We ran DD-r²SCANH on tetragonal ZnLi2SiS4 [I-4, #82] and found that its theoretical E_g is 5.2 eV. Experiment gives ZnLi2SiS4 (orthorhombic) a band gap of 3.9 eV.

When beta-MoGe2 [I4/mmm] (-3.6% uniaxial strain along [100], other dimensions held) is calculated with HSE06, the theoretical E_g is 0.0 eV. As measured, unstrained MoGe2 (phase not stated) has a band gap of 0 eV (metallic, no gap).

When antiperovskite Mg3NAs [Pm-3m] is calculated with HSE06, the theoretical E_g is 2.3 eV.

When tetragonal CdRbAs [P4/nmm, #129] is calculated with SevenNet-0 (machine-learned potential), the c44 is 7.87 GPa, the Poisson's ratio (Voigt–Reuss–Hill average) is 0.249, the longitudinal sound velocity v_l (polycrystalline) is 2.097 km s⁻¹, the isotropic aggregate V_S is 1.211 km s⁻¹ and the elastic Debye temperature θ_D is 126.9 K.

When orthorhombic GeSn3 [Cmme, #67] is calculated with r²SCAN+rVV10, the mean density of states in a window of roughly ±0.4 eV centred on E_F is 0.131 states/eV per atom.

When monoclinic Ga3InP2As2 [Pm, #6] is calculated with r²SCAN, the lowest optical-branch frequency at the BZ center (negative for an imaginary mode) is 47.53 1/cm.

When tetragonal TaNaCs2Te4 [I-42m, #121] is calculated with PBEsol, the effective mass of electrons is 0.66 m₀.

When monoclinic GaInSSe2 [Cc, #9] is calculated with HSE06, the theoretical E_g is 2.5 eV.

When tetragonal ScCaP [P4/nmm, #129] is calculated with r²SCAN (remark: doubtful), the room-temperature resistivity is 90 μΩ·cm.

When Nb2PtNi [P4/mmm] is calculated with rSCAN, the mean density of states in a window of roughly ±0.2 eV centred on E_F is 0.723 states/eV per atom.

We ran HISS on monoclinic SnPtSeS2 [C2/m, #12] and found that its theoretical E_g is 2.3 eV.

When hexagonal Sn2Ti3Zr3Si [P-62m, #189] is calculated with mBEEF, the formation energy is -0.7 eV atom⁻¹.

When tetragonal Ir5V [P4/mmm, #123] (constrained to the VPt5 lattice) is calculated with HSE06, the theoretical E_g is 0.0 eV.

When tetragonal Rb4SSe [P4/mmm, #123] ((001) plane strained biaxially by -1%) is calculated with HSE06, the lowest optical-branch frequency at the BZ center (negative for an imaginary mode) is 47.03 1/cm.

We ran HSE06 on cubic AlBa2AsO6 [Fm-3m, #225] (remark: without LO-TO splitting) and found that its top zone-centre optical mode is 700 1/cm.

We ran SCAN+rVV10 on trigonal PtZrSe2Te2 [P3m1, #156] and found that its formation energy is -0.9 eV atom⁻¹.

When triclinic In2K2SiGe3O12 [P1, #1] is calculated with HISS+SOC, the theoretical E_g^dir is 5.769 eV.

We ran PBEsol on tetragonal YCaSe2 [P4/mmm, #123] and found that its mean density of states in a window of roughly ±0.2 eV centred on E_F is 0.295 states/eV per atom, its average v_F is 7.929 10⁵ m/s, its G_VRH is 43.08 GPa, its Hill Young's modulus E_H is 107.2 GPa, its c11 is 123.1 GPa and its c12 is 70.80 GPa.

When MnCoPtNi [Pmmm] (-1.5% biaxial strain in the (001) plane) is calculated with HSE06 (remark: without LO-TO splitting), the top zone-centre optical mode is 260 1/cm.

We ran PBEsol on monoclinic ZnBa2O2Br2 [C2/m, #12] and found that its effective mass of electrons is 0.38 m₀.

When TaWZr2C4 [Pmm2] is calculated with PBEsol, the volume is 12 A^3/atom.

We ran BLYP on trigonal ZnHgCd2Se4 [P3m1, #156] and found that its formation energy is -0.6 eV atom⁻¹.

When orthorhombic Zn3Te2O [Cmc2_1, #36] is calculated with r²SCAN+rVV10, the volume is 21 A^3/atom.

We ran HSE06 on monoclinic MoTa2CO2 [Pm, #6] and found that its theoretical E_g is 0.0 eV.

When ZnTa2O6 [P42/mnm] (+3% uniaxial strain along [001]) is calculated with PBEsol (remark: without LO-TO splitting), the top zone-centre optical mode is 874 1/cm.

When orthorhombic SnCaBaO4 [Cmcm, #63] is calculated with r²SCAN, the lowest optical-branch frequency at the BZ center (negative for an imaginary mode) is -157.9 1/cm.

When hexagonal GaInSSe [P6_3mc, #186] is calculated with r²SCAN+D3(BJ) (remark: without LO-TO splitting), the top zone-centre optical mode is 312 1/cm.

When trigonal Mg2BaP2O8 [P-3, #147] is calculated with PET-MAD-S 1.6 (machine-learned potential), the bulk modulus K is 72 GPa.

We ran r²SCAN on cubic SnCa6O8 [Fm-3m, #225] (P = 3 GPa) and found that its lowest optical-branch frequency at the BZ center (negative for an imaginary mode) is 135.1 1/cm, its directionally averaged lattice thermal conductivity κ_L at 300 K is 11.51 W m-1 K-1 and its isotropic average of the lattice thermal conductivity tensor at 300 K in the absence of isotopic disorder is 11.71 W m-1 K-1.

We ran AM05 on rhombohedral CoRuVSi3 [R3m, #160] ((0001) plane strained biaxially by +2%) and found that its theoretical E_g is 0.0 eV.

When A15 IrNb3 ((001) plane strained biaxially by +1%) is calculated with r²SCAN, the volume is 17 A^3/atom. When unstrained IrNb3 (Pm-3n) is measured, the volume is 16.89 Å³/atom (diffraction).

When orthorhombic SnNa2GeTe4 [Fmm2, #42] is calculated with HSE06, the volume is 37 A^3/atom.